First-principles data

Calculations on BaPbSSe (R3m, #160) with HSE06@PBE yield a calculated largest energy gap near the Fermi level of 2.387 eV and a calculated energy gap between occupied and unoccupied states of 2.387 eV.

Calculations on a neutral selenium vacancy (VSe) in bulk Janus 2H-MoSSe (24 atoms/cell) with HSE06 yield a calculated largest energy gap near the Fermi level of 0.715 eV and a calculated energy gap between occupied and unoccupied states of 0.715 eV. In experiments on MoSSe (Janus 1H monolayer, P3m1), the optical gap is 1.75 eV (monolayer, 77 K, photoluminescence).

With PBE+D3(BJ), we obtain for Al6PAs5 (Pm, #6) a calculated largest energy gap near the Fermi level of 1.344 eV and a calculated energy gap between occupied and unoccupied states of 1.344 eV.

With AM05, we obtain for substitutional vanadium on the titanium site (site 2 of 2) in orthorhombic La2Ti2O7 (Cmc2_1, #36) (site fraction 1/8) a calculated largest energy gap near the Fermi level of 2.165 eV and a calculated energy gap between occupied and unoccupied states of 0.342 eV. As measured, undoped La2Ti2O7 (P21) has an optical gap of 4.0 eV.

With PBEsol, we obtain for substitutional zinc on the cadmium site (ZnCd) in wurtzite CdS (site fraction 1/18) a calculated largest energy gap near the Fermi level of 1.113 eV and a calculated energy gap between occupied and unoccupied states of 1.113 eV. When undoped CdS (hexagonal, P63mc) is measured, the band gap is 2.42 eV.

With LDA, we obtain for a neutral nickel vacancy (VNi) in NiPtF6 (R-3, #148) (32 atoms/cell) a calculated largest energy gap near the Fermi level of 0.704 eV and a calculated energy gap between occupied and unoccupied states of 0.000 eV.

With HSE06@PBE, we obtain for ZnSiO3 (R32, #155) a calculated largest energy gap near the Fermi level of 5.266 eV and a calculated energy gap between occupied and unoccupied states of 5.266 eV.

With rVV10, we obtain for neutral antisite germanium on the antimony sublattice (GeSb) in ScGe2SbTe5 (P3m1, #156) (36 atoms/cell) a calculated largest energy gap near the Fermi level of 0.465 eV and a calculated energy gap between occupied and unoccupied states of 0.000 eV.

Calculations on ScZnAlO4 (R3m) with PBE0 yield a calculated largest energy gap near the Fermi level of 5.944 eV and a calculated energy gap between occupied and unoccupied states of 5.944 eV.

With HSE06, we obtain for a neutral gallium vacancy (VGa) (site 3 of 4) in Ga2AlP3 (P3m1, #156) (48 atoms/cell) (remark: doubtful: the moment doesn't fit the electron count, so bands are partly filled on this k-mesh) a calculated largest energy gap near the Fermi level of 1.006 eV, a calculated energy gap between occupied and unoccupied states of 0.000 eV, a net spin magnetisation per cell of 1.5 μB and a largest on-site spin moment of 0.258 μB.

With PBE+D3(BJ), we obtain for neutral interstitial sulfur (S_{i}) in WMo3S8 (Pmm2, #25) (24 atoms/cell) (remark: doubtful: the cells may differ in a second way, such as a distortion that only some of them made, so their differences needn't come from the stated change) a calculated largest energy gap near the Fermi level of 0.477 eV and a calculated energy gap between occupied and unoccupied states of 0.477 eV.

With r2SCAN, we obtain for a neutral magnesium vacancy (VMg) (site 2 of 2) in Mg3Zn2S5 (I4/mmm, #139) (50 atoms/cell) a calculated largest energy gap near the Fermi level of 1.415 eV and a calculated energy gap between occupied and unoccupied states of 0.000 eV.

With HSE06@PBE, we obtain for a neutral oxygen vacancy (VO) (site 4 of 4) in LaYNb2O8 (C2, #5) (24 atoms/cell) a calculated largest energy gap near the Fermi level of 3.523 eV and a calculated energy gap between occupied and unoccupied states of 1.841 eV.

Calculations on neutral interstitial nitrogen (N_{i}) in ScInGaN3 (Imm2, #44) (-2.4% biaxial strain in the (001) plane ({001} in the parent tetragonal cell), 30-atom supercell) with HSE06 (remark: doubtful) yield a calculated largest energy gap near the Fermi level of 1.645 eV.

Calculations on Cl substituting for S in marcasite FeS2 (Pnnm) (1 in 16) with PBEsol yield a calculated largest energy gap near the Fermi level of 0.442 eV and a calculated energy gap between occupied and unoccupied states of 0.000 eV.

Calculations on zircon-type ScPO4 (I41/amd) with mBJ yield a calculated largest energy gap near the Fermi level of 5.726 eV and a calculated energy gap between occupied and unoccupied states of 5.726 eV. In experiments on it, the optical gap is 7.5 eV (powder, exciton peak in VUV luminescence excitation spectrum).

Calculations on a neutral oxygen vacancy (VO) (site 3 of 4) in BaCaTi2O6 (P4mm, #99) (30 atoms/cell) with PBE yield a calculated largest energy gap near the Fermi level of 1.515 eV and a calculated energy gap between occupied and unoccupied states of 0.000 eV.

Calculations on In2GaAlN4 (I-4, #82) with LDA yield a calculated largest energy gap near the Fermi level of 1.002 eV and a calculated energy gap between occupied and unoccupied states of 1.002 eV.

Calculations on Ge substituting for Ga (site 3 of 3) in Ga5AlN6 (R3) (1 in 10) with PBE yield a calculated largest energy gap near the Fermi level of 1.762 eV and a calculated energy gap between occupied and unoccupied states of 0.000 eV.

Calculations on In3GaSe3S (P3m1, #156) with PBEsol+D3(BJ) yield a calculated largest energy gap near the Fermi level of 0.452 eV and a calculated energy gap between occupied and unoccupied states of 0.452 eV.

With PBE0, we obtain for substitutional antimony on the sulfur site (SbS) in pyrite-type CdS2 (site fraction 1/16) a calculated largest energy gap near the Fermi level of 1.632 eV and a calculated energy gap between occupied and unoccupied states of 0.000 eV.

Calculations on As substituting for Ge in Si7Ge (P-43m) (1 in 4) with HSE06 yield a calculated largest energy gap near the Fermi level of 0.775 eV and a calculated energy gap between occupied and unoccupied states of 0.000 eV.

Calculations on a neutral Cd vacancy in Cd2SnO4 (Fd-3m) (28-atom cell) with LDA yield a calculated largest energy gap near the Fermi level of 0.240 eV and a calculated energy gap between occupied and unoccupied states of 0.000 eV.

Calculations on a neutral oxygen vacancy (VO) (4-fold site) in InAl3O6 (R3, #146) (40 atoms/cell) with mBJ yield a calculated largest energy gap near the Fermi level of 3.598 eV and a calculated energy gap between occupied and unoccupied states of 3.598 eV.